First-principles data

formula; space group; case; method; remark; result; observed
Li3VO4; I-42m; -; GW (G0W0@r2SCAN); -; calculated energy band gap 6.9 eV; Li3VO4 (Pmn21): optical gap 3.87 eV (single crystal, UV-visible transmission edge)
Ga7Ge9Te8; R3m; -; optB86b-vdW; -; net magnetization 0.0 μB/atom; -
Ho4GaSbS9; Aea2; (110) surface plane; DFT (r2SCAN); perhaps lowered by a distortion; surface energy per unit area 0.7 J m⁻²; -
SrCaHf2O6; Pmc21; (100) surface; r2SCAN+rVV10; -; ionization potential 5.1 eV; -
KSc4As3Te2; R-3m; -; DFT (r2SCAN); -; "shear modulus of elasticity 38 GPa; Young's modulus 93 GPa"; -
Ni2PdTe2; P21/m; -; DFT (r2SCAN); -; B0 67 GPa; -
(HCl)(PF5)7; Amm2; -; DFT (r2SCAN); -; ε∞ (r2SCAN) 1.78; -
La4Si4O5N6; P213; -; DFT (r2SCAN); -; net magnetization 0.0 μB/atom; -